Simulation summary

Calculations on the Pd-Ni compound PdNi$_2$ (space group Immm, orthorhombic) with GGA-PBEsol yield a frequency of the lowest Γ-point optical mode (negative values denote imaginary frequencies) of 156.4 cm^-1.
Calculations on ordered Hg$_{0.25}$Zn$_{0.75}$S$_{0.5}$Se$_{0.5}$ (space group P3m1, trigonal) with SevenNet-0 (machine-learned potential) yield a C$_{44}$ of 17.26 GPa, a VRH Poisson's ratio of 0.339, a polycrystalline longitudinal sound velocity of 3.886 km/s, a transverse elastic wave velocity in the polycrystal of 1.917 km/s and a Debye temperature from elastic constants of 223.4 K.
Calculations on Cu$_2$CdSnO$_4$ (copper cadmium tin oxide) (space group C2/m, monoclinic) (biaxial ε$_∥$ = +1%, (001) plane) with PET-MAD-S 1.6 (machine-learned potential) yield an atomic volume of 14.1 A^3/atom.
With PW91, we obtain for Sc$_4$In$_3$N$_7$ (scandium indium nitride) (space group R$\bar{3}$m, rhombohedral) (R$\bar{3}$m-ordered, unlike-pair fraction 14%) (remark: doubtful: it includes the strain energy of another functional's geometry) an energy relative to the ordered R3m structure of -8.072 meV per atom.
With PBEsol+D3(BJ), we obtain for the Au-Ag-Sn compound Au$_3$Ag$_3$Sn$_2$ (space group Pmm2, orthorhombic) (uniaxially strained by +1.6% along [010]) (remark: doubtful) a density of states within about 0.2 eV of the Fermi energy of 0.305 states/eV per atom.
With GGA-PBE, we obtain for Sc$_2$YN$_3$ (scandium yttrium nitride) (space group C2/m, monoclinic) an average Y-site bond length (6 nearest neighbors) of 2.380 Å.
Calculations on NbMoCSi (space group P3m1, trigonal) (P3m1-ordered, unlike-pair fraction 57%) with r²SCAN yield a formation energy per atom of -0.21 eV/atom.
Calculations on ordered Sn$_{0.5}$Si$_{0.5}$O$_2$ (space group P$\bar{3}$m1, trigonal) with GGA-PBE (remark: doubtful) yield a directional harmonic mean hole mass ⟨1/m$_h$*⟩⁻¹ of 2.416 m_e.
Calculations on In$_5$AlP$_6$ (indium aluminum phosphide) (space group P$\bar{4}$m2, tetragonal) (uniaxially strained by -1.2% along [001]) with GFN1-xTB (tight binding) yield an atomic volume of 25.5 A^3/atom.
Calculations on magnesium antimonide (Mg$_3$Sb$_2$) (space group P$\bar{3}$m1, trigonal) with GGA-PBEsol yield a formation energy per atom of -0.37 eV/atom. As measured, it has a formation enthalpy of -300.1 kJ/mol.
Calculations on Hf5NbC6 (space group C2/m) (+2.4% biaxial strain in the (001) plane) with GGA-PBE yield a density of states within about 0.4 eV of the Fermi energy of 0.196 states/eV per atom, an elastic strain energy of 23.40 meV per atom and an average in-plane stress (tensile positive) of 12.27 GPa.
Calculations on cubic zirconium carbide (pressure: 15 GPa) with GGA-PBEsol (remark: without LO-TO splitting) yield a maximum zone-center phonon frequency (no LO-TO splitting) of 491 cm^-1. Measurements on ZrC (Fm-3m) at ambient pressure find a zone-centre TO phonon of 13 THz (zone-centre optical mode, TO and LO not distinguished).
Calculations on silver sulfide (Ag$_2$S) (space group Cmcm, orthorhombic) with GGA-PBEsol (remark: doubtful) yield a mean clamped-ion dielectric constant of 10.41 and a directionally averaged long-wavelength refractive index of 3.227. Measurements on Ag2S (P21/c) find a refractive index of 3.55 (at 589 nm, only one index listed).
Calculations on Si4CGe3 (space group Amm2) (+1% uniaxial strain along [010], other dimensions held) with LDA yield a density of states within about 0.2 eV of the Fermi energy of 0.108 states/eV per atom.
With GGA-PBE, we obtain for Nb$_4$CN$_3$ (space group R$\bar{3}$m, rhombohedral) (sheared by +3% between the [0001] and [1$\bar{1}$00] axes) a density of states within about 0.2 eV of the Fermi energy of 0.421 states/eV per atom.
With PET-OMat-S (machine-learned potential), we obtain for the Ni-Cu-Zn compound NiCuZn$_2$ (space group Pmmm, orthorhombic) (biaxial ε$_∥$ = +2.4%, (010) plane) (remark: without LO-TO splitting) a maximum zone-center phonon frequency (no LO-TO splitting) of 230 cm^-1.
With GW (G0W0 from LDA), we obtain for InAl$_2$Sb$_3$ (indium aluminum antimonide) (space group P3m1, trigonal) (pressure: 4.5 GPa) a theoretical VBM–CBM gap of 1.10 eV.
With LDA, we obtain for VSnTe4 (space group P3m1) (no spin) a density of states within about 0.4 eV of the Fermi energy of 0.966 states/eV per atom.
Calculations on Ti$_2$Nb$_2$CN$_3$ (space group Pmmm, orthorhombic) (biaxial ε$_∥$ = +2%, (100) plane) with GGA-PBEsol yield an elastic strain energy of 14.65 meV per atom and an average in-plane stress (tensile positive) of 11.83 GPa.
Calculations on B1 lanthanum phosphide with PET-OMAD-S (machine-learned potential) yield a bulk modulus B of 68 GPa. In the lab, it shows a bulk modulus of 67 GPa.
With PBE0@PBE, we obtain for ZnI2O6 (space group P21) (-1.5% biaxial strain in the (001) plane) a theoretical VBM–CBM gap of 5.46 eV. Experimentally, unstrained ZnI2O6 (P21) has an optical gap of 3.9 eV (at room temperature, by optical absorption).
Calculations on PtNiGeSi (space group Pm, monoclinic) with GGA-PBE yield an atomic volume of 14.6 A^3/atom.
Calculations on ScTaO4 (space group Pc) (at 3 GPa) with TPSS yield an effective mass of electrons of 1.26 m_e.
With LDA, we obtain for PbAl$_2$ZrO$_6$ (lead aluminum zirconium oxide) (space group P4/mmm, tetragonal) a theoretical VBM–CBM gap of 1.78 eV.